At the rigid-ion Morse (force field) level, MnAl₂O₄ spinel (Fd-3m) (remark: not the ground state) shows a volume of 9.8 A^3/atom.
At the SevenNet-l3i5+D3(BJ) (machine-learned potential) level, anti-La2O3-type Mg₃Sb₂ shows a volume of 25.5 A^3/atom. Experimentally, Mg3Sb2 (P-3m1) has a volume of 26.18 Å³/atom (diffraction).
According to r²SCAN, hexagonal HfMoN₂ (P-6m2) has a mass density of 11.68 g/cm^3, a mean NN distance of 2.194 Å, an a of 2.984 Å, a c-axis length of 5.576 Å and a mean bond length between the Mo site and its 6 nearest neighbours of 2.171 Å.
According to LDA (VWN), γ-In₂S₃ (-1% biaxial strain in the (0001) plane) has a computed E_gap of 0.35 eV. Experimentally, In2S3 (γ, P-3m1) has an optical gap of 1.44 eV (300 K, Sb-doped, absorption).